At the rMGGAC level, SrAl (space group I4/mmm) (at the lattice parameters of BaAl) shows a calculated bandgap energy of 0.00 eV.

According to SevenNet-0 (machine-learned potential), Y3Zn2Si (space group P4/mmm) has a formation enthalpy of -0.49 eV atom⁻¹.

At the DFT (r2SCAN) level, cubic TiAl3 shows a cell volume per atom of 15.5 Å3/atom.

According to MS-B86bl, NiSi (space group Pmmn) has a DOS near E_F (about ±0.2 eV) of 0.266 states/eV per atom and an average Fermi velocity of 5.925 10⁵ m/s.

At the r²SCAN+SOC level, OsIr3 (space group Cmmm) shows a DOS near E_F (about ±0.2 eV) of 0.809 states/eV per atom and an average Fermi velocity of 6.444 10⁵ m/s.

At the hybrid DFT (HSE06) level, Ni2AgSn2 (space group P3m1) shows a DOS near E_F (about ±0.2 eV) of 0.273 states/eV per atom.

According to DFT (r2SCAN), WH (space group P6_3/mmc) ((0001) in-plane biaxial strain of -1.5%) has a calculated bandgap energy of 0.00 eV.

Experiment gives PbSe0.5Te0.5 (alloy, Fm-3m) a thermal conductivity of 0.88 W/(m K) (295 K, less the electrons' part). At the DFT (PBEsol) level, ordered PbSe0.5Te0.5 (space group R-3m) (remark: doubtful) shows a c-axis lattice thermal conductivity at room temperature of 1.661 W m-1 K-1.

According to PET-OMat-S (machine-learned potential), AuIn3As2Te2 (space group P-4m2) (under 8 GPa) has a cell volume per atom of 28.1 Å3/atom.

At the PBEsol+D3(BJ) level, MgLaZnIn2 (space group I-4m2) shows a DOS near E_F (about ±0.2 eV) of 0.272 states/eV per atom.

At the hybrid DFT (HSE06) level, NaO (space group P6_3/mmc) (under 4.5 GPa) shows a calculated bandgap energy of 4.18 eV.

According to rVV10, Ti4SnGeAs2Te4 (space group I-42m) (under 6 GPa) has a cell volume per atom of 20.1 Å3/atom.

According to DFT (r2SCAN), InAlPAs (space group Pmm2) (at the lattice parameters of InGaPAs) has an average nearest-neighbor distance ⟨d_NN⟩ of 2.480 Å and a mean bond length between the Al site and its 4 nearest neighbours of 2.424 Å.

At the mBEEF level, CaMg2P2O8 (space group P-3) shows a formation enthalpy of -3.05 eV atom⁻¹.

At the DFT (PBEsol) level, AgSnF6 (space group P-1) ((001) in-plane biaxial strain of +1.5%) shows a minimum optical phonon frequency ω_min at the Γ point (imaginary modes negative) of 62.50 cm^-1.

At the MACE-MPA-0 (machine-learned potential) level, KCaBiI6 (space group P312) shows an elastic stiffness c44 of 2.56 GPa, a Hill-averaged Poisson ratio of 0.326, a polycrystalline P-wave velocity of 1.743 km s⁻¹, an isotropic aggregate V_S of 0.885 km s⁻¹ and a Debye temperature Θ_D from the average sound velocity of 80.59 K.